Calculated properties

Calculations on a sheet of TaSe2 with PBE yield a density of states N(E) averaged over approximately EF ± 0.2 eV of 0.811 states/eV per atom and an average in-plane Young's modulus of the sheet of 86.24 N/m.

Calculations on PtZn [P6₃/mmc, #194] (keeping the PtSn lattice) with PBEsol (remark: doubtful) yield a density of states N(E) averaged over approximately EF ± 0.2 eV of 0.362 states/eV per atom.

Calculations on Ag₂Cu₃NiSn₂ [R3m, #160] (1.5 GPa) with r2SCAN yield a density of states N(E) averaged over approximately EF ± 0.2 eV of 0.308 states/eV per atom.

Calculations on Al₂AgCu [P-6m2, #187] with LDA yield a density of states N(E) averaged over approximately EF ± 0.2 eV of 0.310 states/eV per atom and an avg. Fermi velocity vF of 8.174 10⁵ m/s.

Calculations on Ir3Ni2Ge2Si3 [Cmmm] (on the lattice of Co3Ni2Ge2Si3) with LDA yield a density of states N(E) averaged over approximately EF ± 0.2 eV of 0.383 states/eV per atom.

With PBE, we obtain for HfLiTeSe [R3m, #160] (8 GPa) a density of states N(E) averaged over approximately EF ± 0.2 eV of 0.386 states/eV per atom and an avg. Fermi velocity vF of 5.485 10⁵ m/s.

Calculations on ZrNiSi₂ [Pmc2₁, #26] (under biaxial strain of +1.5% in the (100) plane) with PBEsol yield a density of states N(E) averaged over approximately EF ± 0.2 eV of 0.562 states/eV per atom, an energy relative to the unstrained structure of 6.210 meV per atom and a mean biaxial stress (tension positive) of 4.499 GPa.

Calculations on Pb₃SSe₂ [P-3m1, #164] with LDA (VWN) yield a density of states N(E) averaged over approximately EF ± 0.2 eV of 0.324 states/eV per atom.

With PBEsol, we obtain for ordered Hf₀.₇₅Zr₀.₂₅N [C2/m, #12] a density of states N(E) averaged over approximately EF ± 0.2 eV of 0.304 states/eV per atom.

With LDA, we obtain for WMo₂ [P-3m1, #164] (under biaxial strain of +3.6% in the (0001) plane) a density of states N(E) averaged over approximately EF ± 0.2 eV of 0.611 states/eV per atom and an avg. Fermi velocity vF of 6.808 10⁵ m/s.

Calculations on PbRuO3Se [Amm2] with PBEsol yield a density of states N(E) averaged over approximately EF ± 0.2 eV of 0.648 states/eV per atom, a spin polarisation in the vicinity of the Fermi level of 13.28 % and a max. atomic spin moment ms of 0.732 Bohr magnetons.

With WC, we obtain for MgCu2-type ZrZn₂ (2 GPa) a density of states N(E) averaged over approximately EF ± 0.2 eV of 1.273 states/eV per atom.

Calculations on MnPtCoNi5 [Pmmm] with PBE yield a density of states N(E) averaged over approximately EF ± 0.2 eV of 1.241 states/eV per atom, a spin polarisation in the vicinity of the Fermi level of -39.58 % and a max. atomic spin moment ms of 3.105 Bohr magnetons.

Calculations on antifluorite Mg₂Pb (keeping the Mg₂Sn lattice) with LDA (remark: doubtful) yield a density of states N(E) averaged over approximately EF ± 0.2 eV of 0.061 states/eV per atom.

With PBE, we obtain for L12 Fe₃Ge a density of states N(E) averaged over approximately EF ± 0.2 eV of 0.709 states/eV per atom, an avg. Fermi velocity vF of 2.503 10⁵ m/s, a spin polarisation in the vicinity of the Fermi level of -62.61 % and a max. atomic spin moment ms of 2.133 Bohr magnetons. As measured, it has an ordered moment of 2.2 μB (for Fe, magnetization and Mossbauer spectroscopy).

Calculations on delta2-MoN (+2% [1-100] uniaxial strain, lateral dimensions fixed) with RPBE (remark: doubtful: the k-mesh, or the interpolation on it, may be too coarse) yield a density of states N(E) averaged over approximately EF ± 0.2 eV of 0.489 states/eV per atom and an avg. Fermi velocity vF of 6.641 10⁵ m/s.